When the (001) surface of L10 NiPt (P4/mmm) is calculated with r²SCAN, the work function is 4.2 eV. When Gd2Al3 (Fdd2, no. 43) is calculated with r²SCAN, the B0 is 70 GPa. We ran r2SCAN+rVV10 on Ti4SnC3 (P63/mmc, no. 194) and found that its cell volume per atom is 12 Å³/atom. When the (012) BeSiAsP surface (I212121, no. 24) is calculated with r2SCAN+rVV10, the surface energy σ is 1.3 J/m^2. We ran r2SCAN+U on a neutral missing Ni atom in MgNiGeO4 (Imma, no. 74) and found that its change in net spin moment caused by a single vacancy is 2.2 μ_B. We ran r²SCAN on the (0001) Pt3Cu2 surface (R-3m, no. 166) and found that its work function is 5.7 eV. We ran RPBE against the same mixture relaxed again on Sc8CN3 (R-3m, no. 166) (compare: mixture) and found that its RPBE reaction energy for formation from the competing phases is 8 meV per atom. When Hf4TaC5 (R-3m, no. 166) is calculated with r²SCAN, the magnetic moment per atom is 0.0 μ_B/atom. We ran r2SCAN, with faces that a learned potential relaxed and DFT didn't on NaAgBi (P-6m2, no. 187) and found that its E_f (5 nm NP, from slabs relaxed by MLIP, not DFT) is -0.118 eV/atom. We ran r²SCAN on Sc5Si6 (Cmcm, no. 63) and found that its ρ is 3.36 g/cm^3, its E_hull (compound itself excluded from the hull) is 32 meV per atom, its cohesive energy is 5.14 eV/atom and its Fermi-level density of states is 0.48 per eV per atom. We ran r2SCAN+rVV10 on the (110) In31RuTe16Se32 surface (Cm, no. 8) (remark: may be polar) and found that its surface energy σ is 0.5 J/m^2. We ran r²SCAN on HfSbH (P-6m2, no. 187) (remark: without spin-orbit coupling) and found that its calculated band-gap energy is 0.1 eV. When Sr2IrSi (R3m, no. 160) is calculated with r²SCAN, the magnetic moment per atom is 0.0 μ_B/atom. When CdIn4Sb4S (Imm2, no. 44) is calculated with HSE, the calculated band-gap energy is 0.4 eV. We ran r²SCAN on φ-Mn3Al10 and found that its modulus of elasticity in shear is 72 GPa and its Young's modulus E is 175 GPa. We ran r²SCAN on Ti5Mn7 (P-3m1) and found that its B0 is 63 GPa. When TbB (R-3m, no. 166) is calculated with r2SCAN+D4, the ΔHf is -0.4 eV/atom. We ran r²SCAN on Gd2Si2O7 (Pnma, no. 62) and found that its modulus of elasticity in shear is 61 GPa and its Young's modulus E is 156 GPa. We ran r²SCAN on TaSbO5 (C2/c) and found that its B0 is 222 GPa. Measurements on Cr3C2 (Pnma) find a bulk modulus of 292 GPa (powder, synchrotron XRD in a diamond anvil cell to 44.5 GPa). We ran GGA-PBEsol on orthorhombic Cr3C2 and found that its B0 is 350 GPa. We ran r2SCAN+rVV10 on KTl4Se2I (I4/mcm) and found that its cell volume per atom is 32 Å³/atom. We ran r2SCAN+rVV10 on Na2HfSe3 (C2/m, no. 12) and found that its magnetic moment per atom is 0.0 μ_B/atom. When Rh2B (R3m) (no spin) is calculated with r²SCAN, the ρ is 10.43 g/cm^3, the cohesive energy is 5.94 eV/atom and the Fermi-level density of states is 0.771 per eV per atom. We ran r2SCAN+rVV10 on YbRhSn (P-62m) and found that its magnetic moment per atom is 0.0 μ_B/atom. When Ir2BeAl (Fm-3m, no. 225) is calculated with r²SCAN, the B0 is 258 GPa. We ran r2SCAN+rVV10 on Cs4SBr2 (I41/amd) and found that its magnetic moment per atom is 0.0 μ_B/atom. When Bi2AsTe (R-3m, no. 166) is calculated with r2SCAN+rVV10, the modulus of elasticity in shear is 16 GPa and the Young's modulus E is 44 GPa. When the (10-10) surface of BaGa2O4 (P63) is calculated with r²SCAN, the surface energy σ is 1.4 J/m^2. We ran DD-r2SCANH with spin-orbit coupling on Mg2CdZn2Se5 (I-4m2, no. 119) and found that its DD-r2SCANH minimum direct gap minus fundamental gap is 0.00 eV. When MnS (Fm-3m) is measured, the ordered moment is 5 μB (α, for Mn, 4.2 K). We ran r2SCAN+rVV10 on alpha-MnS (Fm-3m) and found that its largest atom-resolved magnetic moment is 4.28 μ_B, its saturation magnetization is 0.00 T and its energetic preference for ferromagnetism over the lowest-lying alternative ordering is -123 meV per magnetic atom. We ran r²SCAN on the (102) Gd2Hg surface (I4/mmm, no. 139) and found that its work function is 3.4 eV. We ran r²SCAN on W15NiRu48 (Fmm2, no. 42) and found that its ρ is 14.23 g/cm^3, its E_hull (compound itself excluded from the hull) is 8 meV per atom, its cohesive energy is 6.71 eV/atom and its Fermi-level density of states is 0.92 per eV per atom.